{"formula": "Zn2Ni(BF4)2F6", "sg": "R-3", "xc": "r²SCAN+rVV10", "calculated band gap [eV]": 1.89}
{"formula": "ThV2Si2N", "sg": "P4/mmm", "xc": "r²SCAN", "calculated band gap [eV]": 0.00}
{"formula": "LiCo4AlO8", "sg": "F-43m", "xc": "HSE", "calculated band gap [eV]": 4.03}
{"formula": "Be2PN3", "sg": "Cmc21", "xc": "r²SCAN+rVV10", "calculated band gap [eV]": 5.48}
{"formula": "ZnP2O6", "sg": "C2/c", "xc": "DD-r²SCANH with spin-orbit coupling", "calculated band gap [eV]": 9.32}
{"formula": "PbHf2O5", "sg": "P-1", "xc": "HSE", "calculated band gap [eV]": 3.81}
{"formula": "Cs3RbPtTe", "sg": "Pmc21", "xc": "HSE", "calculated band gap [eV]": 2.39}
{"formula": "CaYAlSiO6", "sg": "Pc", "xc": "HSE", "calculated band gap [eV]": 7.06}
{"formula": "FeZn2", "sg": "P4/mmm", "xc": "r²SCAN", "calculated band gap [eV]": 0.00}
{"formula": "Ge2TeS", "sg": "P6_3mc", "xc": "HSE", "calculated band gap [eV]": 0.76}
{"formula": "Ca26GeS27", "sg": "Fm-3m", "xc": "HSE", "calculated band gap [eV]": 3.11}
{"formula": "Sr3LuScO6", "sg": "C2", "xc": "r²SCAN", "calculated band gap [eV]": 4.06}
{"formula": "PmCd2F7", "sg": "P-1", "case": "start: r²SCAN", "xc": "GW (G0W0 from r²SCAN)", "remark": "4f levels left out", "calculated band gap [eV]": 6.85}
{"formula": "sulvanite-type Cu3TaS4", "xc": "HSE", "calculated band gap [eV]": 2.93, "expt.": "band gap = 2.83 eV (powder, optical spectroscopy)"}
{"formula": "MgCl2", "sg": "I-42d", "xc": "r²SCAN+rVV10", "calculated band gap [eV]": 5.81, "expt.": "MgCl2 (R-3m): band gap = 9.2 eV"}
{"formula": "TaSbO5", "sg": "Cc", "xc": "HSE", "calculated band gap [eV]": 4.09}
{"formula": "Ru2O5", "sg": "P4_2/mnm", "xc": "HSE", "calculated band gap [eV]": 1.44}
{"formula": "Tl2SrO2", "sg": "R-3m", "xc": "HSE", "calculated band gap [eV]": 2.41}
{"formula": "Rb2MgMn2ZnAs4", "sg": "C222", "xc": "r²SCAN", "calculated band gap [eV]": 0.00}
{"formula": "FrAc2SbTe2", "sg": "P-3m1", "xc": "r²SCAN+D4", "calculated band gap [eV]": 1.19}
{"formula": "BaZrP2", "sg": "P63/mmc", "xc": "r²SCAN", "calculated band gap [eV]": 0.00}
{"formula": "Y18FeMo5O36", "sg": "P-3", "xc": "r²SCAN+U", "calculated band gap [eV]": 1.60}
{"formula": "Th2CmO6", "sg": "Immm", "xc": "HSE", "calculated band gap [eV]": 1.53}
{"formula": "Mg2SiSe4", "sg": "Pnma", "case": "start: r²SCAN", "xc": "GW (G0W0 from r²SCAN)", "calculated band gap [eV]": 3.85}